DFT results

Formula & Symmetry & Case & Functional & Remark & Magnetization M [Bohr magnetons per atom] & experiment \\
\hline
trirutile Ta$_{2}$VO$_{6}$ & - & AFM, alternating (001) planes & r2SCAN0 & - & 0.00 & - \\
Gd$_{2}$RhAs$_{3}$ & Pnma & - & PBE+U & - & 0.00 & - \\
LiFeNbO$_{4}$ & Imma & AFM, alternating (110) planes & LDA & - & 0.00 & - \\
Ta$_{2}$VCrNi$_{2}$ & Amm2 & - & PBE & - & 0.00 & - \\
ordered MnS$_{0.5}$Te$_{0.5}$ & Pm & - & HSE06 & - & 0.00 & - \\
MnGa$_{2}$Se$_{4}$ & I$\bar{4}$2m & under biaxial strain of -0.8% in the (001) plane & PBE & - & 0.00 & - \\
B1 CrN & - & - & PBE & not the ground state & 1.04 & - \\
NbMoO$_{5}$ & Amm2 & under biaxial strain of +1% in the (010) plane & PBEsol & doubtful & 0.08 & - \\
Pb$_{2}$RuNbO$_{6}$ & I4/m & - & PBEsol & - & 0.10 & - \\
CaMnZnF$_{6}$ & P$\bar{3}$1c & - & PBE+U & - & 0.56 & - \\
BaMnZn$_{2}$ & P4/mmm & ferromagnetic order & PBE & - & 0.91 & - \\
NaCoF4 & Cmmm & -1.5% biaxial strain in the (001) plane & PBE & - & 0.67 & - \\
AgCr$_{11}$O$_{17}$ & R3m & - & r2SCAN & - & 1.14 & - \\
Co2NiCu & Pmm2 & - & r2SCAN & - & 1.06 & - \\
Tl$_{2}$OsBr$_{6}$ & Fm$\bar{3}$m & - & r2SCAN & - & 0.22 & - \\
Ta2Mo2Co11Ni & Amm2 & -0.75% biaxial strain in the (001) plane & PBEsol & - & 0.15 & - \\
VI$_{2}$ & P$\bar{3}$m1 & - & PBEsol & - & 1.00 & - \\
FePtNi$_{2}$ & P$\bar{6}$m2 & -2.4% uniaxial strain parallel to [1$\bar{1}$00] & AM05 & - & 1.05 & - \\
MnCoGa$_{2}$ & I4/mmm & -2.25% uniaxial strain parallel to [001] & PBEsol & - & 0.00 & unstrained MnCoGa2 (Fm-3m): saturation moment per atom 0.335 μB (5 K, magnetometry) \\
CsLiCoF$_{4}$ & P4/mmm & - & PBE & - & 0.00 & - \\
Sr$_{4}$MoFe$_{3}$O$_{12}$ & P4/mmm & - & PBEsol & - & 0.51 & - \\
V2SSe3 & P-3m1 & - & HSE06 & - & 0.33 & - \\
InVS2Se2 & Cm & +0.75% uniaxial strain along [001] & PBE+D3(BJ) & - & 0.33 & - \\
FeBr3 & P63/mcm & on the lattice of FeCl3 & rev-vdW-DF2 & - & 0.25 & - \\